{"formula": "Hf6 Mn1 Sb2", "sg": "P-62m", "xc": "r²SCAN", "⟨q_Bader⟩(Hf) [e]": 0.94, "⟨q_Bader⟩(Mn) [e]": -1.93, "⟨q_Bader⟩(Sb) [e]": -1.85}
{"formula": "Np2 Se5", "sg": "P42/nmc", "xc": "r²SCAN", "avg. Im ε_inter for λ from 800 to 2500 nm": 14}
{"formula": "Fe3 Pt1", "sg": "Cmcm", "xc": "r²SCAN", "avg. Im ε_inter for λ from 800 to 2500 nm": 40}
{"formula": "Cu4 Sc3 Si2 Sn2", "sg": "Immm", "xc": "r²SCAN", "plasma frequency ω_p [eV]": 3.08, "√⟨v_F²⟩ [×10⁵ m/s]": 5.73, "ρλ [×10⁻¹⁶ Ω m²]": 31.2, "lowest free-carrier plasma energy [eV]": 2.36, "maximum plasma frequency [eV]": 3.48, "ρλ along the most favorable axis [×10⁻¹⁶ Ω m²]": 26.1}
{"formula": "C8H10I2", "sg": "C2/c", "xc": "r²SCAN+rVV10", "band gap pressure coefficient [meV/GPa]": -93.5, "theoretical change in band gap per unit volumetric strain [eV]": 0.89, "theoretical hydrostatic deformation potential of the lowest direct gap (dE/d ln V) [eV]": 0.08, "bulk modulus of elasticity [GPa]": 9.6}
{"formula": "Ir2 La3 Rh1 Sn3", "sg": "P-62m", "xc": "r²SCAN", "absorptive part of the interband relative permittivity at 3 eV": 16, "absorptive part of the interband relative permittivity at 5 eV": 10}
{"formula": "La6CoSn2", "sg": "Fm-3m", "xc": "r²SCAN", "V/N [Å^3/atom]": 30.9}
{"formula": "Bi2 Ca1 Zn1", "sg": "P4/nmm", "xc": "r²SCAN+rVV10", "L*": 75, "CIE a*": -3, "b* value": -11, "chroma in the CIE L*a*b* colour space": 11}
{"formula": "PdGaO2", "sg": "R-3m", "xc": "r²SCAN", "absorptive part of the interband relative permittivity at 3 eV": 2.3, "absorptive part of the interband relative permittivity at 5 eV": 2.6}
{"formula": "Pd3 Sn1 Ti2", "sg": "P-3m1", "xc": "r²SCAN", "Ti–Pd nearest-neighbor distance [Å]": 2.59, "Pd–Sn nearest-neighbor distance [Å]": 2.75}
{"formula": "K3CeAc3O8", "sg": "R-3m", "xc": "r²SCAN shifted to the HSE06 gap", "static refractive index n(0)": 1.79, "electronic dielectric constant": 3.20, "index of refraction at 589 nm": 1.82, "zero-frequency electronic birefringence Δn(0)": 0.115, "birefringence value (Δn) at λ = 589 nm": 0.127, "Abbe value": 35}
{"formula": "C4H6Cl4Cu4N4", "sg": "P21/c", "measured": "volume 13.04 Å³/atom (296 K, diffraction)", "xc": "r²SCAN+rVV10", "V/N [Å^3/atom]": 12.6}
{"formula": "Ca1 Pd3 Sb1", "sg": "Imma", "xc": "r²SCAN", "unscreened Drude plasma energy [eV]": 3.74, "lowest principal unscreened plasma frequency [eV]": 3.02, "lowest plasmon energy [eV]": 10.61, "−Re(ε)/Im(ε) at a wavelength of 633 nm": 0.34, "fraction of incident sunlight absorbed by an opaque specimen [%]": 41, "luminous transmittance of a 10 nm thick film [%]": 28}
{"formula": "Ir1 Sb2 Sc6", "sg": "P-62m", "xc": "r²SCAN", "⟨q_Bader⟩(Sc) [e]": 1.37, "⟨q_Bader⟩(Ir) [e]": -3.78, "⟨q_Bader⟩(Sb) [e]": -2.22}
{"formula": "La1 Ni1 Zn11", "sg": "C2/m", "xc": "r²SCAN", "plasma frequency ω_p [eV]": 4.58, "√⟨v_F²⟩ [×10⁵ m/s]": 5.94, "ρλ [×10⁻¹⁶ Ω m²]": 15.3, "lowest free-carrier plasma energy [eV]": 4.04, "maximum plasma frequency [eV]": 5.28, "ρλ along the most favorable axis [×10⁻¹⁶ Ω m²]": 12.9}
{"formula": "Sr4SbAsBr2", "sg": "P2/m", "xc": "r²SCAN+rVV10", "energy above the hull (EAH) [meV/atom]": 35, "cohesive energy E_c [eV/atom]": 3.84, "density ρ [g/cm3]": 4.27, "energy of formation including the spin-orbit interaction [eV/atom]": -1.763}
{"formula": "NaAl(CO3)(OH)2", "sg": "Imma", "xc": "r²SCAN", "band gap pressure coefficient [meV/GPa]": 111, "theoretical change in band gap per unit volumetric strain [eV]": -6.50, "bulk modulus of elasticity [GPa]": 58.5}
{"formula": "VMnB3", "sg": "Cmcm", "xc": "r²SCAN", "absolute value of the nuclear quadrupole coupling constant of manganese [MHz]": 8.62, "Mn NQR frequency ν_NQR (highest line) [MHz]": 2.48}
{"formula": "O7 S3 Si2 Tm4", "sg": "I41/amd", "xc": "HSE", "remark": "4f levels left out", "theoretical minimum direct energy gap [eV]": 3.65}
{"formula": "Ge1 Hf5 Sn3", "sg": "P63/mcm", "xc": "r²SCAN", "V/N [Å^3/atom]": 20.7}
{"formula": "Ca4 S5 Sr1", "sg": "C2/m", "xc": "r²SCAN", "⟨q_Bader⟩(Sr) [e]": 1.51, "⟨q_Bader⟩(Ca) [e]": 1.53, "⟨q_Bader⟩(S) [e]": -1.52}
{"formula": "MgGaAl4", "sg": "Cmmm", "xc": "r²SCAN", "mean Bader basin volume V_Bader of Mg [Å^3]": 5.9, "mean Bader basin volume V_Bader of Ga [Å^3]": 23.8, "mean Bader basin volume V_Bader of Al [Å^3]": 17.9}
{"formula": "Au5 La1 Y4", "sg": "P4/mmm", "xc": "r²SCAN", "5d orbital population per Au atom (occupied states)": 9.6, "DOS-weighted average of E − E_F over occupied Au 5d states [eV]": -5.00}
{"formula": "Be1 I4 Na1 Rb1", "sg": "P21/m", "xc": "r²SCAN+rVV10", "⟨q_Bader⟩(Rb) [e]": 0.84, "⟨q_Bader⟩(Na) [e]": 0.88, "⟨q_Bader⟩(Be) [e]": 1.62, "⟨q_Bader⟩(I) [e]": -0.84}